{"formula": "RuNiAl₂", "sg": "P4/mmm", "case": "uniaxially strained by +0.8% along [001]", "xc": "DFT-PBE", "mean transverse strain ε_trans [%]": -0.221}
{"formula": "wurtzite ZnTe", "sg": "P63mc", "xc": "DFT-PBEsol", "cell volume per atom [Å^3/atom]": 28.0, "experimental value": "volume = 27.59 Å³/atom (diffraction)"}
{"formula": "LaLuAl₂O₆", "sg": "P3̄m1", "xc": "DFT-PBEsol", "lowest zone-center optical phonon frequency (negative if imaginary) [cm^-1]": 85.24}
{"formula": "Fe₂CoNi", "sg": "P4/mmm", "case": "+1% equibiaxial strain in (001)", "xc": "PW91", "density of electronic states g(E) within roughly 0.2 eV on either side of the Fermi level [states/eV per atom]": 1.035, "mean carrier speed at the Fermi energy [10⁵ m/s]": 2.909, "electron spin polarization in an energy window around EF [%]": -70.88, "max. atomic spin moment ms [μB]": 2.679}
{"formula": "L12 Pt₃Pb", "xc": "DFT-PBE", "density of electronic states g(E) within roughly 0.2 eV on either side of the Fermi level [states/eV per atom]": 0.288, "mean carrier speed at the Fermi energy [10⁵ m/s]": 2.923, "polycrystalline shear modulus in the Voigt-Reuss-Hill approximation [GPa]": 44.55, "E_Hill [GPa]": 123.1, "C11 [GPa]": 216.8, "C12 [GPa]": 150.6}
{"formula": "wurtzite CdS", "sg": "P63mc", "case": "at 4 GPa", "xc": "PET-MAD-S 1.6 (machine-learned potential)", "cell volume per atom [Å^3/atom]": 23.9, "experimental value": "CdS (P63mc) at ambient pressure: volume = 25.12 Å³/atom (diffraction)"}
{"formula": "InSbSe₂Te", "sg": "R3m", "case": "-2% equibiaxial strain in (0001)", "xc": "PBE+D3(BJ)", "lowest zone-center optical phonon frequency (negative if imaginary) [cm^-1]": 43.67}
{"formula": "TaNbN₂", "sg": "P3m1", "case": "uniaxially strained by -2% along [112̄0]", "xc": "rSCAN", "density of electronic states g(E) within roughly 0.4 eV on either side of the Fermi level [states/eV per atom]": 0.159, "ΔE vs. the undeformed cell [meV atom⁻¹]": 7.421, "uniaxial stress σ (positive in tension) [GPa]": -11.40}
{"formula": "TeSe₃", "sg": "P4/mmm", "xc": "DFT (LDA)", "density of electronic states g(E) within roughly 0.4 eV on either side of the Fermi level [states/eV per atom]": 0.577}
{"formula": "ZrPtS4", "sg": "P2/m", "case": "+6.75% shear strain between [010] and [001]", "xc": "GW (G0W0 from LDA)", "calculated band gap [eV]": 1.01}
{"formula": "Pb₂ZrTiO₆", "sg": "Pmm2", "xc": "DFT-PBE", "formation energy per atom [eV per atom]": -2.39}
{"formula": "MgCdS₂", "sg": "R3m", "xc": "DFT-PBEsol", "cell volume per atom [Å^3/atom]": 23.7}
{"formula": "GeSiN₂O", "sg": "Cm", "case": "-1.5% equibiaxial strain in (100)", "xc": "DFT-PBEsol", "calculated minimum direct energy gap [eV]": 4.220}
{"formula": "V₃Pb", "sg": "P6₃/mmc", "case": "-1% equibiaxial strain in (0001)", "xc": "DFT (r2SCAN)", "density of electronic states g(E) within roughly 0.2 eV on either side of the Fermi level [states/eV per atom]": 1.195, "ΔE vs. the undeformed cell [meV atom⁻¹]": 2.598, "average in-plane normal stress (+ tensile, − compressive) [GPa]": -2.406}
{"formula": "CoNiSi", "sg": "F4̄3m", "xc": "DFT (r2SCAN)", "density of electronic states g(E) within roughly 0.2 eV on either side of the Fermi level [states/eV per atom]": 1.290, "mean carrier speed at the Fermi energy [10⁵ m/s]": 2.339, "electron spin polarization in an energy window around EF [%]": -69.13, "max. atomic spin moment ms [μB]": 1.754}
{"formula": "Mo4S3Se5", "sg": "P3m1", "xc": "PBE+D3(BJ)", "formation energy per atom [eV per atom]": -0.80}
{"formula": "LaTaO₄", "sg": "Cmc2₁", "case": "+2.4% [100]/[010] shear strain", "xc": "DFT-PBE", "average nearest-neighbor distance ⟨dNN⟩ [Å]": 2.037, "shortest bond length from La to its first coordination sphere [Å]": 2.387, "maximum first-shell La–neighbour separation r_max [Å]": 3.100}
{"formula": "Al₂Ir", "sg": "I4/mcm", "case": "with the lattice vectors of Al₂Cu", "xc": "TPSS", "calculated band gap [eV]": 0.00}
{"formula": "hexagonal CdTe", "case": "under biaxial strain of +2% in the (112̄0) plane, other dimensions fixed", "xc": "DFT-PBEsol", "ΔE vs. the undeformed cell [meV atom⁻¹]": 6.829, "average in-plane normal stress (+ tensile, − compressive) [GPa]": 1.713}
{"formula": "GeSi4C5", "sg": "I-4", "case": "-2% uniaxial strain along [110]", "xc": "DFT-PBE", "hole effective mass (harmonic mean over directions) [m₀]": 0.487}
{"formula": "Ga5As2Sb3", "sg": "R3m", "case": "+1.5% uniaxial strain along [0001]", "xc": "r2SCAN+D3(BJ)", "calculated band gap [eV]": 0.00}
{"formula": "Ge₄S₇Se", "sg": "R3m", "xc": "SevenNet-l3i5 (machine-learned potential)", "cell volume per atom [Å^3/atom]": 20.5}
{"formula": "Zr₂TiPdSi₄", "sg": "Pm", "case": "under biaxial strain of +2.4% in the (010) plane, other dimensions fixed", "xc": "DFT-PBEsol", "density of electronic states g(E) within roughly 0.2 eV on either side of the Fermi level [states/eV per atom]": 0.616, "ΔE vs. the undeformed cell [meV atom⁻¹]": 14.13, "average in-plane normal stress (+ tensile, − compressive) [GPa]": 5.692}
{"formula": "Co₃Ni₅Si₈", "sg": "Pm", "case": "uniaxially strained by +2% along [001]", "xc": "GFN1-xTB (tight binding)", "ΔE vs. the undeformed cell [meV atom⁻¹]": 1.728, "uniaxial stress σ (positive in tension) [GPa]": 2.110}